{"formula": "wurtzite InAs", "sg": "P63mc", "experimental value": "InAs (F-43m): Poisson's ratio = 0.282 (isotropic average of measured elastic constants), Knoop hardness = 4.22 GPa, longitudinal speed of sound = 4.28 km/s, transverse speed of sound = 2.35 km/s; InAs (sphalerite, F-43m): Debye temperature = 249 K (0 K)", "xc": "PBEsol", "elastic constant C44 [GPa]": 21.28, "Poisson's ratio νH in the Hill approximation": 0.299, "empirical-model Hv [GPa]": 3.889, "polycrystalline P-wave velocity [km s⁻¹]": 4.014, "S-wave velocity of the polycrystalline material [km s⁻¹]": 2.149, "θD from the mean sound velocity [K]": 234.6}
{"formula": "Mg2Hg4Se3Te3", "sg": "P3m1, no. 156", "xc": "MACE-MPA-0+D3(BJ) (machine-learned potential)", "elastic constant C44 [GPa]": 10.85}
{"formula": "Au", "experimental value": "C44 = 42.4 GPa (cubic, 298 K)", "xc": "r2SCAN+rVV10", "elastic constant C44 [GPa]": 30.17}
{"formula": "ordered CuGa0.25Al1.75", "sg": "R3m, no. 160", "xc": "MACE-MPA-0 (machine-learned potential)", "elastic constant C44 [GPa]": 44.71}
{"formula": "WMoCuAl5", "sg": "P4/mmm, no. 123", "xc": "EAM (force field)", "elastic constant C44 [GPa]": 42.35, "Poisson's ratio νH in the Hill approximation": 0.355}
{"formula": "Sr", "sg": "Im-3m", "experimental value": "Sr (fcc, Fm-3m): Poisson's ratio = 0.28 (polycrystal)", "xc": "PBEsol", "elastic constant C44 [GPa]": 16.04, "Poisson's ratio νH in the Hill approximation": 0.259}
{"formula": "ScGaN2", "sg": "P4/mmm", "xc": "LDA", "elastic constant C44 [GPa]": 156.8}
{"formula": "InBP2", "sg": "P-4m2, no. 115", "xc": "PET-OMAD-S (machine-learned potential)", "elastic constant C44 [GPa]": 76.94, "Poisson's ratio νH in the Hill approximation": 0.267, "empirical-model Hv [GPa]": 8.319, "polycrystalline P-wave velocity [km s⁻¹]": 6.247, "S-wave velocity of the polycrystalline material [km s⁻¹]": 3.522, "θD from the mean sound velocity [K]": 449.0}
{"formula": "fluorite-type CoSi2", "experimental value": "C44 = 84 GPa (single crystal, 298 K, ultrasonic)", "xc": "PBEsol", "elastic constant C44 [GPa]": 93.64}
{"formula": "PbFe2TiO6", "sg": "R3, no. 146", "xc": "SevenNet-l3i5 (machine-learned potential)", "elastic constant C44 [GPa]": 36.00, "Poisson's ratio νH in the Hill approximation": 0.344, "polycrystalline P-wave velocity [km s⁻¹]": 5.523, "S-wave velocity of the polycrystalline material [km s⁻¹]": 2.696, "θD from the mean sound velocity [K]": 394.0}
{"formula": "fluorite-type PtGa2", "sg": "Fm-3m", "xc": "PBE", "elastic constant C44 [GPa]": 27.51}
{"formula": "In2AlNP2", "sg": "P3m1, no. 156", "xc": "PBEsol", "elastic constant C44 [GPa]": 32.48}
{"formula": "PdRuSi", "sg": "P-62m, no. 189", "xc": "PET-OMat-S (machine-learned potential)", "elastic constant C44 [GPa]": 107.1, "Poisson's ratio νH in the Hill approximation": 0.378, "polycrystalline P-wave velocity [km s⁻¹]": 5.431, "S-wave velocity of the polycrystalline material [km s⁻¹]": 2.404, "θD from the mean sound velocity [K]": 333.8}
{"formula": "Cu2ScAlO4", "sg": "P-3m1, no. 164", "xc": "SevenNet-0 (machine-learned potential)", "elastic constant C44 [GPa]": 25.12}
{"formula": "Fe2Co7Ni", "sg": "P3m1, no. 156", "xc": "MEAM (force field)", "elastic constant C44 [GPa]": 74.96, "Poisson's ratio νH in the Hill approximation": 0.321, "polycrystalline P-wave velocity [km s⁻¹]": 6.029, "S-wave velocity of the polycrystalline material [km s⁻¹]": 3.097, "θD from the mean sound velocity [K]": 461.8}
{"formula": "Li3Pb", "sg": "Fm-3m, no. 225", "xc": "PBEsol", "elastic constant C44 [GPa]": 33.90, "Poisson's ratio νH in the Hill approximation": 0.228}
{"formula": "TaNbN2", "sg": "P-6m2", "xc": "PET-OMat-S (machine-learned potential)", "elastic constant C44 [GPa]": 181.8, "Poisson's ratio νH in the Hill approximation": 0.277, "polycrystalline P-wave velocity [km s⁻¹]": 7.046, "S-wave velocity of the polycrystalline material [km s⁻¹]": 3.913, "θD from the mean sound velocity [K]": 586.3}
{"formula": "NbPt3", "sg": "Pm-3m, no. 221", "xc": "r2SCAN", "elastic constant C44 [GPa]": 83.03, "Poisson's ratio νH in the Hill approximation": 0.368, "polycrystalline P-wave velocity [km s⁻¹]": 4.554, "S-wave velocity of the polycrystalline material [km s⁻¹]": 2.079, "θD from the mean sound velocity [K]": 278.7}
{"formula": "ZrGeTe", "sg": "P4/nmm, no. 129", "xc": "r2SCAN", "elastic constant C44 [GPa]": 25.61, "Poisson's ratio νH in the Hill approximation": 0.164, "polycrystalline P-wave velocity [km s⁻¹]": 3.620, "S-wave velocity of the polycrystalline material [km s⁻¹]": 2.294, "θD from the mean sound velocity [K]": 261.3}
{"formula": "Al5P4As", "sg": "R3m", "xc": "PET-MAD-S 1.6 (machine-learned potential)", "elastic constant C44 [GPa]": 40.51}
{"formula": "Ba2NbSnO6", "sg": "P4/mmm, no. 123", "xc": "MACE-MPA-0 (machine-learned potential)", "elastic constant C44 [GPa]": 70.06, "Poisson's ratio νH in the Hill approximation": 0.221, "polycrystalline P-wave velocity [km s⁻¹]": 5.634, "S-wave velocity of the polycrystalline material [km s⁻¹]": 3.374, "θD from the mean sound velocity [K]": 452.9}
{"formula": "Zn4TeSe3", "sg": "P-43m", "xc": "PBE", "elastic constant C44 [GPa]": 34.36, "Poisson's ratio νH in the Hill approximation": 0.290, "polycrystalline P-wave velocity [km s⁻¹]": 4.104, "S-wave velocity of the polycrystalline material [km s⁻¹]": 2.230, "θD from the mean sound velocity [K]": 253.2}
{"formula": "Ta3Al3C5", "sg": "P6_3/mmc, no. 194", "xc": "SevenNet-0 (machine-learned potential)", "elastic constant C44 [GPa]": 101.3, "Poisson's ratio νH in the Hill approximation": 0.297, "polycrystalline P-wave velocity [km s⁻¹]": 6.146, "S-wave velocity of the polycrystalline material [km s⁻¹]": 3.302, "θD from the mean sound velocity [K]": 486.7}
{"formula": "NbW2", "sg": "I4/mmm, no. 139", "xc": "SevenNet-0 (machine-learned potential)", "elastic constant C44 [GPa]": 36.18, "Poisson's ratio νH in the Hill approximation": 0.429, "polycrystalline P-wave velocity [km s⁻¹]": 4.515, "S-wave velocity of the polycrystalline material [km s⁻¹]": 1.596, "θD from the mean sound velocity [K]": 210.8}
{"formula": "IrNi2Si6", "sg": "P-3m1, no. 164", "xc": "PET-OMat-S (machine-learned potential)", "elastic constant C44 [GPa]": 33.93}
{"formula": "Ta2Hf2CN3", "sg": "P-6m2, no. 187", "xc": "PET-OMAD-S (machine-learned potential)", "elastic constant C44 [GPa]": 187.2, "Poisson's ratio νH in the Hill approximation": 0.268, "polycrystalline P-wave velocity [km s⁻¹]": 5.843, "S-wave velocity of the polycrystalline material [km s⁻¹]": 3.288, "θD from the mean sound velocity [K]": 486.4}
{"formula": "ScPb3B3", "sg": "R3m", "xc": "PET-OMat-S (machine-learned potential)", "elastic constant C44 [GPa]": 3.97}
{"formula": "Li4AuCuSb2", "sg": "R3m, no. 160", "xc": "PET-OMat-S (machine-learned potential)", "elastic constant C44 [GPa]": 18.39}
{"formula": "WRu", "sg": "P4/mmm, no. 123", "case": "lattice fixed to that of NbRu", "xc": "PBEsol", "elastic constant C44 [GPa]": 88.30}
{"formula": "MnCoPt6", "sg": "P4mm, no. 99", "xc": "PET-OMat-S (machine-learned potential)", "elastic constant C44 [GPa]": 98.26, "Poisson's ratio νH in the Hill approximation": 0.335, "polycrystalline P-wave velocity [km s⁻¹]": 4.108, "S-wave velocity of the polycrystalline material [km s⁻¹]": 2.046, "θD from the mean sound velocity [K]": 277.7}
{"formula": "WNiP2", "sg": "P-3m1, no. 164", "xc": "PET-OMat-S (machine-learned potential)", "elastic constant C44 [GPa]": 134.0, "Poisson's ratio νH in the Hill approximation": 0.279, "polycrystalline P-wave velocity [km s⁻¹]": 5.820, "S-wave velocity of the polycrystalline material [km s⁻¹]": 3.225, "θD from the mean sound velocity [K]": 447.5}
{"formula": "IrCo3Si4", "sg": "R3, no. 146", "xc": "PET-OMat-S (machine-learned potential)", "elastic constant C44 [GPa]": 95.45}